Calculated properties

PtNb₂Te₆ (space group C2/m) / rVV10 / average DOS within approximately ±0.2 eV of the Fermi level: 0.287 states/eV per atom
Hf₂TiS₄Se₂ (space group C2/m), nanosheet, 1-layer / SevenNet-0+D3(BJ) (machine-learned potential) / formation energy from the elements: -1.40 eV atom⁻¹
Pt₅Cu₄ (space group I4/mmm) / r2SCAN+D3(BJ)-ATM / average DOS within approximately ±0.2 eV of the Fermi level: 0.837 states/eV per atom
ordered InP₀.₂₅As₀.₅Sb₀.₂₅ (space group I4̄), neutral arsenic self-interstitial, 32-atom supercell, elemental reference states / LDA (remark: doubtful: it includes the strain energy of another functional's geometry) / ΔEf: 2.16 eV
BaSr2Ag6 (space group P6/mmm), (10-10) surface, 21.4 Å film / HSE06 / average DOS within approximately ±0.2 eV of the Fermi level: 0.326 states/eV per atom
ordered In₀.₅Ga₀.₅S (space group P6₃mc), neutral gallium-site vacancy, calculated in a cell of 32 atoms / r2SCAN+D3(BJ) (remark: doubtful: the moment doesn't fit the electron count, so bands are partly filled on this k-mesh) / calculated largest eigenvalue gap in the neighborhood of the Fermi level: 0.691 eV / calculated HOMO-LUMO gap: 0.000 eV
Ta2Nb4CN5 (space group C2/m), neutral Nb vacancy (next to 6 N), 36-atom cell, from the pure elements / PBEsol / ΔEf: 2.29 eV
MoAl (space group P4/nmm), (100) surface, 8.0 Å film / WC / work function φ: 4.13 eV
C (space group Fd-3m), (111) surface, 8.2 Å film, hydrogen-capped / HSE06 / calculated band gap Eg: 3.57 eV; vs lab value: bulk C (diamond, Fd-3m): band gap = 5.6 eV (0 K)
MgLaGa₂Al (100) (space group I4̄m2), 4.3 Å thick / r2SCAN+SOC / work function φ: 3.54 eV
La2AlSi (space group Pmc21), Pb substituting for Si, 1 in 8 / HSE06 / substitution energy: 0.30 eV
CdO (110) (space group I4/mcm), 10.8 Å thick / N12-SX / EA: 4.07 eV
NiAuSnSb (space group P3m1) / OFR2 / average DOS within approximately ±0.2 eV of the Fermi level: 0.439 states/eV per atom / average band velocity magnitude at EF: 7.013 10⁵ m/s
Pd₂PtGe₂ (space group Cmc2₁) / r2SCAN / formation energy from the elements: -0.41 eV atom⁻¹
orthorhombic CuGeO₃, tin dopant on a copper site, on 1 of 6 sublattice sites / HSE06 (remark: not the ground state; doubtful: the moment doesn't fit the electron count, so bands are partly filled on this k-mesh) / calculated largest eigenvalue gap in the neighborhood of the Fermi level: 1.562 eV / calculated HOMO-LUMO gap: 0.000 eV / total spin moment ms of the cell: 3.25 Bohr magnetons / maximum site-projected spin moment: 0.692 Bohr magnetons; vs lab value: undoped CuGeO3 (Pmma): optical gap = 3.5 eV (roughly, at an unstated temperature, from the absorption edge)
CuAu-type CuInS₂, iridium dopant on an indium site, on 1 of 8 sublattice sites / HSE06 (remark: doubtful: it includes the strain energy of another functional's geometry) / substitution energy: 3.17 eV